Computed values

Bi2Si3O9 in P63/m, no. 176; HSE06 hybrid DFT; calculated largest energy gap near the Fermi level: 4.906 eV; calculated E_gap (HOMO-LUMO): 4.906 eV
SnZnO2 in Pm, neutral Sn-on-Zn antisite (site 1 of 2), 32-atom cell; HLE17; calculated largest energy gap near the Fermi level: 1.434 eV; calculated E_gap (HOMO-LUMO): 1.434 eV
triclinic CuWO4; HSE06 hybrid DFT (remark: not the ground state; doubtful); calculated largest energy gap near the Fermi level: 2.919 eV [measured: optical gap = 2.3 eV (from a fit that assumes an indirect gap, at room temperature, by optical absorption, on a single crystal)]
delafossite AgInO2 in R-3m, no. 166, Zr_{Ag} defect, 1 out of 16; HSE06 hybrid DFT; calculated largest energy gap near the Fermi level: 1.159 eV; calculated E_gap (HOMO-LUMO): 0.000 eV [measured: undoped AgInO2 (3-layer polytype, R-3m): band gap = 2.05 eV (powder, diffuse reflectance)]
CrZnSF5 in P1, neutral O interstitial, 32-atom cell; HISS; calculated largest energy gap near the Fermi level: 2.736 eV; calculated E_gap (HOMO-LUMO): 2.736 eV; net magnetic moment of the simulation cell (spin only): 12 μ_B; highest spin magnetic moment among all atomic sites: 2.581 μ_B
Ag6SiSO8 in I41/amd, no. 141, Pb_{Ag} defect (4-fold site), 1 out of 12; HSE06 hybrid DFT; calculated largest energy gap near the Fermi level: 0.949 eV; calculated E_gap (HOMO-LUMO): 0.000 eV
Cd4Al15GeAs16S4 in R3m, no. 160; HSE06 hybrid DFT (remark: doubtful); calculated largest energy gap near the Fermi level: 1.137 eV; highest spin magnetic moment among all atomic sites: 0.029 μ_B
Rb2MgMnF6 in Fm-3m, no. 225, neutral V_{Mg} defect, 40-atom supercell; GGA-PBEsol; calculated largest energy gap near the Fermi level: 1.312 eV; calculated E_gap (HOMO-LUMO): 0.000 eV
In2GaBAs4 in Pmm2, neutral O interstitial, 32-atom cell; r²SCAN+D3(BJ); calculated largest energy gap near the Fermi level: 0.650 eV; calculated E_gap (HOMO-LUMO): 0.650 eV
Ca2RuAgO6 in R3, no. 146, neutral V_{Ca} defect (site 2 of 2), 40-atom supercell; HSE06 hybrid DFT; calculated largest energy gap near the Fermi level: 0.293 eV; calculated E_gap (HOMO-LUMO): 0.293 eV; net magnetic moment of the simulation cell (spin only): 2 μ_B; highest spin magnetic moment among all atomic sites: 1.266 μ_B
AgCuS in Cmcm, no. 63, neutral V_{Ag} defect, 24-atom supercell; GAM; calculated largest energy gap near the Fermi level: 0.439 eV; calculated E_gap (HOMO-LUMO): 0.000 eV [measured: undoped AgCuS (room-temperature orthorhombic (beta), Cmc21): band gap = 0.9 eV (optical diffuse reflectance)]
Cu2ZnSnSe4 in I-42m, no. 121, Hf_{Sn} defect, 1 out of 5; LC-ωPBE; calculated largest energy gap near the Fermi level: 5.688 eV; calculated E_gap (HOMO-LUMO): 5.688 eV [measured: undoped Cu2ZnSnSe4 (tetragonal (kesterite or stannite), I-4): band gap = 0.93 eV (300 K, spectroscopic ellipsometry)]